Simulation summary

PBEsol+U run on tetragonal LaVO4 in I41/amd finished: theoretical maximum bandgap in the neighbourhood of the Fermi energy = 3.279 eV, theoretical HOMO-LUMO gap = 3.279 eV [experimental value: LaVO4 (monoclinic monazite, P21/c): band gap = 3.5 eV (powder)]
TM run on LaYBi2 in R-3m, (11-20) surface, 11.3 Å film (remark: doubtful: it includes the strain energy of another functional's geometry) finished: surface energy σ = 1.07 J m-2
r2SCAN meta-GGA run on Ti5Ga3 in C2/c, neutral Ga vacancy (next to 2 Ga and 8 Ti), 32-atom cell finished: mean radial shift ⟨Δr⟩ of the defect's first neighbours (negative if inward) = -0.024 Å, largest displacement magnitude among host-lattice atoms = 0.139 Å
HSE06 hybrid DFT run on Co₇Pd₂Ni in No. 156 (remark: doubtful: it includes the strain energy of another functional's geometry) finished: E_form = -0.06 eV per atom